Simulation summary

Calculations on BaNb2O6 [Pbcn, orthorhombic] with MACE-MPA-0 (machine-learned potential) yield a bulk modulus B_0 of 71 GPa.

With MVS, we obtain for Ru3Ga [Pm-3m, cubic] (lattice fixed to that of Fe3Ga) a N(E) within ~0.2 eV of E_F of 1.117 states/eV per atom and an average Fermi velocity of 3.497 10⁵ m/s.

With rev-vdW-DF2, we obtain for SbNO2F6 [Cmmm, orthorhombic] (under 4 GPa) a lowest photon energy hν with α ≥ 10 μm⁻¹ of 4.217 eV, a R at 589 nm of 6.836 %, a RI at 589 nm of 1.708, an Im(ñ) at 589 nm of 0.000, a RI at 193 nm of 1.953 and an Im(ñ) at 193 nm of 0.363.

With SevenNet-0 (machine-learned potential), we obtain for Ru3Ag2Ni7 [P3m1, trigonal] a modulus of rigidity (Hill average) of 53.47 GPa, a Young's modulus (Voigt–Reuss–Hill average) of 147.1 GPa, a C11 of 296.7 GPa, a C12 of 197.6 GPa, a C13 of 122.7 GPa and a C33 of 298.6 GPa.

Calculations on CaHfN2 [P4/nmm, tetragonal] with PET-OMat-S (machine-learned potential) yield a modulus of rigidity (Hill average) of 29.89 GPa, a Young's modulus (Voigt–Reuss–Hill average) of 82.56 GPa, a C11 of 133.3 GPa, a C12 of 122.7 GPa, a C13 of 85.67 GPa and a C33 of 185.7 GPa.

Calculations on In2CrTeO8 [Cmmm] with PET-OMat-S (machine-learned potential) yield a minimum optical phonon frequency ω_min at the Γ point (imaginary modes negative) of 63.41 cm⁻¹.

Calculations on GaAl5P6 [P31m, trigonal] (+1% strain along the [11-20] axis, no transverse cell relaxation) with GGA-PBEsol (remark: without LO-TO splitting) yield a highest optical phonon frequency at Γ of 429 cm⁻¹.

Calculations on In7NP6 [R3m, rhombohedral] with MACE-MPA-0 (machine-learned potential) yield a C44 of 24.68 GPa, a Voigt-Reuss-Hill Poisson ratio ν_VRH of 0.324, an empirical-model Hv of 4.243 GPa, an aggregate compressional wave velocity V_P of 4.764 km/s, a transverse acoustic velocity v_T in polycrystalline form of 2.433 km/s and a Debye temperature derived from elastic moduli of 277.3 K.

Calculations on HfZrVS6 [R3] with r²SCAN+D3(BJ) yield a formation enthalpy of -1.5 eV atom⁻¹.

Calculations on Y5ScRh3Pd3 [Imm2] with EV93 yield a N(E) within ~0.4 eV of E_F of 0.571 states/eV per atom.

Calculations on Nb2CoCu [I4/mmm, tetragonal] with r²SCAN yield a C33 of 261.2 GPa, a C44 of 80.84 GPa and a Voigt-Reuss-Hill Poisson ratio ν_VRH of 0.385.

Calculations on Ti2Co7 [Fmmm] with PET-OMat-S (machine-learned potential) yield a bulk modulus B_0 of 170 GPa.

With EAM (force field), we obtain for PtPd2Cu [P4/mmm, tetragonal] a minimum optical phonon frequency ω_min at the Γ point (imaginary modes negative) of 124.1 cm⁻¹.

Calculations on ordered NbRuGe0.5Si0.5 [Pmc2_1, orthorhombic] with r²SCAN yield a formation enthalpy of -0.6 eV atom⁻¹.

With GGA-PBEsol, we obtain for BaTaAs2 [P6_3/mmc, hexagonal] a calculated E_g of 0.0 eV.

Calculations on PtI2Br [C2/c, monoclinic] ((001)-plane biaxial strain: +2%) with r²SCAN yield a V/N of 34 A^3/atom.

With GGA-PBEsol, we obtain for CoAg4Al3 [R3m, rhombohedral] (FM spin arrangement) a formation enthalpy of -0.1 eV atom⁻¹.

Calculations on MgAu4Sb2 [P4_2/mnm, tetragonal] with HSE06 (remark: doubtful: it includes the strain energy of another functional's geometry) yield a formation enthalpy of -0.1 eV atom⁻¹.

Calculations on FeCo3Pt [P2_1/m, monoclinic] ((001)-plane biaxial strain: +0.75%) with r²SCAN yield a N(E) within ~0.2 eV of E_F of 0.726 states/eV per atom, a spin polarization P close to the Fermi level of -57.37 % and a maximum site-projected spin moment of 2.987 μB.

With GGA-PBEsol, we obtain for Cu2ZnSnS4 [I-4, tetragonal] a formation enthalpy of -0.5 eV atom⁻¹. In the lab, it shows a formation enthalpy of -468 kJ/mol (at 298 K, by reaction calorimetry from simple sulphides).

Calculations on CsOsF6 [R-3m, rhombohedral] with rVV10 yield a total magnetic moment per atom of 0.4 μB/atom.

Calculations on Rh2Pt2Cu3 [C2/m] with HSEsol yield a calculated E_g of 0.0 eV.

With r²SCAN, we obtain for MnFe8Ni3 [Pmmm, orthorhombic] (under 10 GPa) a N(E) within ~0.4 eV of E_F of 0.635 states/eV per atom, a spin polarization P close to the Fermi level of -54.46 % and a maximum site-projected spin moment of 3.412 μB.

Calculations on Pb3Cd2S5 [I4/mmm] with MACE-MPA-0 (machine-learned potential) yield a V/N of 25 A^3/atom.